Computed values

RPA@r2SCAN gives CdCN2 (cadmium carbodiimide) (R-3m, No. 166) an enthalpy of formation of 0.11 eV/atom.
PBEsol+DMFT predicts that La2Rh4Si4ON (P4/mmm) (1 + 1 superlattice) has a largest long-lived d-shell local moment in the paramagnetic state of 0.058 μB, a largest instantaneous d-shell magnetic moment of 1.156 μB and a quasiparticle mass enhancement 1/Z of 1.028.
HISS gives a sheet of SnPbSe2 (bilayer, one layer rotated by 180°, Pb directly above Se) (remark: doubtful) a work function Φ of 5.71 eV.
r2SCAN+SOC gives RhAuCd4 (P4/mmm) a theoretical band gap of 0.00 eV.
DFT-HSE06 predicts that Cu3Co (I4/mmm, No. 139) has a density of states within about 0.4 eV of the Fermi energy of 0.251 states/eV per atom, a spin polarisation near the Fermi level of -8.16 % and a largest atomic spin magnetic moment of 2.014 μB.
PET-OMat-S (machine-learned potential) predicts that SnPt5 (Cmmm, No. 65) has an enthalpy of formation of -0.23 eV/atom.
revTPSS predicts that Ti2Zr2TeSSe6 (Pm, No. 6) (superlattice period 1 + 1) (remark: doubtful: it includes the strain energy of another functional's geometry) has an enthalpy of formation of -1.22 eV/atom.
DFT-r2SCAN predicts that ZnRuY2B (P4/mmm, No. 123) has an enthalpy of formation of -0.34 eV/atom.
DFT-HSE06 gives Cu2SnIn (P-3m1, No. 164) (superlattice period 4 + 4) an atomic volume of 18.9 Å3/atom.
PET-OMat-S (machine-learned potential) predicts that NiCo2Zr2 (Immm, No. 71) has an enthalpy of formation of -0.34 eV/atom.
r2SCAN+rVV10 gives TiRh3 (Pm-3m) a density of states within about 0.4 eV of the Fermi energy of 0.846 states/eV per atom.
SevenNet-0 (machine-learned potential) gives Lu2BaO2 (I4/mmm, No. 139) a bulk modulus B of 47 GPa.
DFT-PBEsol predicts that BaGa3Ge (I4mm) has a density of states within about 0.4 eV of the Fermi energy of 0.318 states/eV per atom.
SCAN predicts that HfZrRh2Pd2Ag2 (Pmmm) (1 + 1 superlattice) has a reflectance at 589 nm of 59.72 %, a n at 589 nm of 5.767, an optical extinction coefficient at a wavelength of 589 nm of 3.387, a n at 193 nm of 1.176 and an optical extinction coefficient at a wavelength of 193 nm of 2.051.
DFT-HSE06 predicts that rutile-type cobalt difluoride has a largest atomic spin magnetic moment of 2.792 μB. As measured, it has an ordered moment of 2.57 μB (rutile, powder, for Co, neutron diffraction).
TM gives ZrSe2 (R3m) a density of states within about 0.4 eV of the Fermi energy of 0.520 states/eV per atom.